Simulation summary

## PbO, freestanding sheet, +0.5% biaxial strain in its plane
DFT-LDA results
E_vac − E_CBM: 2.35 eV

## Mn2Au [No. 139]
MACE-MPA-0 (machine-learned potential) results
remark: not the ground state
average volume per atom: 15.2 Å³/atom
expt.: volume = 15.76 Å³/atom (diffraction)

## SrLa2TiO6 [R32]
DFT (PBEsol) results
average volume per atom: 16.9 Å³/atom

## Mg2TlAlCl8 [No. 65], at 0.5 GPa
HSE06@PBE results
calculated smallest direct gap: 3.695 eV

## TiRhCu2Al8 [No. 89]
DFT (PBEsol) results
heat of formation: -0.24 eV per atom

## InAg3Li4S4 [No. 215]
MACE-MPA-0 (machine-learned potential) results
remark: doubtful: the cell is unstable against strain in DFT
elastic modulus C11: 54.38 GPa
elastic modulus C12: 27.65 GPa
elastic modulus C44: -36.95 GPa

## PbZnF4 [No. 36]
AM05 results
electron band mass: 0.87 m0

## YCo4P12 [No. 204]
DFT (PBE) results
average volume per atom: 13.9 Å³/atom